Computed values

When Sn2Si4C5Ge (space group Pm) is calculated with PET-OMat-S (machine-learned potential), the bulk elastic modulus is 140 GPa.
We ran vdW-DF-cx on ordered In0.25Ga0.75Te0.5Se0.5 (space group P3m1) ((0001)-plane biaxial strain: -1.6%) and found that its computed E_gap is 0.6 eV.
We ran PBE on TiSi2O6 (space group C222) and found that its reciprocal of the direction-averaged inverse hole effective mass is 2.126 mₑ.
We ran PBEsol on NbWV2Se8 (space group Imm2) and found that its enthalpy of formation is -0.5 eV/atom.
When cubic strontium titanium oxide (space group Pm-3m) is calculated with MACE-MPA-0 (machine-learned potential), the Hill-averaged shear modulus GH is 108.3 GPa, the Young's modulus E in the Hill approximation is 269.0 GPa, the stiffness matrix element C11 is 313.9 GPa, the stiffness matrix element C12 is 103.9 GPa, the stiffness matrix element C44 is 110.5 GPa and the VRH Poisson's ratio is 0.242. In the lab, it shows a shear modulus of 115 GPa, a Young's modulus of 285 GPa, a C11 of 316 GPa (cubic, single crystal, 298 K, adiabatic), a C12 of 100.64 GPa (cubic, single crystal, 298 K), a C44 of 125 GPa (cubic perovskite, resonant ultrasound spectroscopy) and a Poisson's ratio of 0.226 (perovskite, 298 K, Hill average of single-crystal elastic constants, ultrasonic pulse).
We ran HSE06@PBE on RbLaSn2O6 (space group P4/mmm) (+1.5% (100) biaxial strain, out-of-plane dimension fixed) and found that its computed E_gap is 2.6 eV.
We ran PBEsol on KCeCo2O6 (space group P4/mmm) and found that its net magnetization is 0.3 μB/atom.
When LuInScAlO6 (space group R3) is calculated with PBEsol, the average electron effective mass is 0.42 mₑ.
When MgCd2S2Se (space group P3m1) is calculated with HSEsol, the computed direct gap Eg,dir is 1.973 eV.
When NaOH (space group Pbcm) (+1.5% biaxial strain in the (010) plane, other dimensions held) is calculated with PBE, the computed E_gap is 3.3 eV.
When ordered Cd0.5Zn0.5S (space group P3m1) is calculated with HSE06, the computed E_gap is 2.5 eV.
When ordered Hg0.25Mg0.75S (space group P3m1) is calculated with LDA, the average electron effective mass is 0.18 mₑ.
When Li3VS4 (space group P-43m) is calculated with LDA, the enthalpy of formation is -1.2 eV/atom.
When a 2D sheet of ordered Bi2S0.5SeTe1.5 is calculated with PBE, the mean nearest-neighbor separation is 2.994 Å, the z_max − z_min of the atomic positions is 7.257 Å, the lattice parameter a is 4.275 Å, the b lattice parameter is 7.408 Å and the ⟨dNN⟩ (Bi site, 6-fold coordination) is 3.045 Å.
We ran PBE on Cd7S6Se (space group R3m) (-1.5% (0001) biaxial strain, out-of-plane dimension fixed) and found that its reciprocal of the direction-averaged inverse hole effective mass is 0.372 mₑ, its energy difference ΔE with respect to the unstrained lattice is 5.461 meV atom⁻¹ and its average in-plane stress (tensile positive) is -1.935 GPa.
When WNi2Al (space group Fm-3m) (at 4 GPa) is calculated with PBE, the electronic density of states near the Fermi level (within about 0.2 eV) is 0.653 states/eV per atom.
We ran PBE+D3(BJ) on ordered SnS0.25Se1.25Te0.5 (space group P3m1) ((0001)-plane biaxial strain: +1%) and found that its lattice parameter a is 3.900 Å, its lattice parameter c is 24.21 Å, its crystal density is 6.024 g cm⁻³, its mean nearest-neighbor separation is 2.768 Å, its shortest bond length from Te to its first coordination sphere is 2.928 Å and its longest Te–neighbour distance in the first coordination sphere is 2.940 Å.
We ran RPBE on L12 LaPd3 (space group Pm-3m) and found that its electronic density of states near the Fermi level (within about 0.2 eV) is 0.255 states/eV per atom and its avg. Fermi velocity vF is 7.292 10⁵ m/s.
We ran PBEsol on zinc germanium dinitride (space group Pmn21) and found that its relative energy vs. Pna21 ordering is 144.3 meV atom⁻¹.
We ran PBE+D3(BJ) on HfZrSnSe6 (space group P3m1) and found that its lattice parameter a is 3.762 Å, its lattice parameter c is 18.20 Å, its crystal density is 6.418 g cm⁻³ and its mean nearest-neighbor separation is 2.692 Å.
We ran PBE+D4 on ordered AlP0.5Sb0.5 (space group P-4m2) and found that its computed E_gap is 0.6 eV.
When Cu2SeBr2 (space group Pmmm) (at 1 GPa) is calculated with LDA, the electronic density of states near the Fermi level (within about 0.2 eV) is 0.715 states/eV per atom.
When Zr2Ni (space group I4/mcm) (at 2 GPa) is calculated with PBEsol, the lattice parameter a is 6.395 Å, the lattice parameter c is 5.115 Å, the crystal density is 7.657 g cm⁻³, the mean nearest-neighbor separation is 2.662 Å, the shortest bond length from Zr to its first coordination sphere is 2.715 Å and the longest Zr–neighbour distance in the first coordination sphere is 3.386 Å. Experiment gives Zr2Ni (I4/mcm) at ambient pressure a density of 7.234 g/cm³ (single crystal, 293 K). Experiment gives Zr2Ni (I4/mcm) at ambient pressure a = 6.509, c = 5.259 Å (303 K, powder XRD).
We ran PBE on cubic SrHfO3 (space group Pm-3m) (at 5 GPa) and found that its lattice parameter a is 4.110 Å, its crystal density is 7.514 g cm⁻³ and its mean nearest-neighbor separation is 2.225 Å. Measurements on SrHfO3 (E2_1 (perovskite type), Pm-3m) at ambient pressure find a = 4.08 Å (listed as cubic, diffraction). Measurements on SrHfO3 (orthorhombic perovskite, Pnma) at ambient pressure find a density of 7.6 g/cm³.
When ordered Sb2Se1.5Te1.5 (space group C2/m) (at 6 GPa) is calculated with PBE+D3(BJ), the longest Te–neighbour distance in the first coordination sphere is 3.004 Å and the volumetric strain is -10.66 %.
We ran PET-OMAD-S (machine-learned potential) on ZnTiIr2 (space group Fm-3m) (-2.4% (111) biaxial strain, out-of-plane dimension fixed) and found that its energy difference ΔE with respect to the unstrained lattice is 30.61 meV atom⁻¹ and its average in-plane stress (tensile positive) is -15.79 GPa.
When GaB3N2Sb2 (space group Pmm2) is calculated with rVV10 (remark: doubtful), the b lattice parameter is 6.304 Å.
We ran revTPSS on InZn3 (space group Pmm2) (constrained to the CdZn3 lattice) and found that its electronic density of states near the Fermi level (within about 0.2 eV) is 0.357 states/eV per atom and its avg. Fermi velocity vF is 11.55 10⁵ m/s.
When low quartz (silicon dioxide) is calculated with BKS (force field) (remark: without LO-TO splitting), the top zone-centre optical mode is 1228 1/cm. When it is measured, the highest zone-centre phonon is 1157 cm⁻¹ (1.5 K, infrared reflectivity fit).
When Au3Pd (space group Pmmn) (constrained to the Au3In lattice) is calculated with PBE, the computed E_gap is 0.0 eV.
When ordered Ta0.5Nb0.5N (space group Imm2) (+3% [001] uniaxial strain, lateral dimensions fixed) is calculated with AM05, the computed E_gap is 0.0 eV.
We ran r2SCAN on RbLiSe (space group F-43m) and found that its mean atomic volume is 33 Å³ per atom.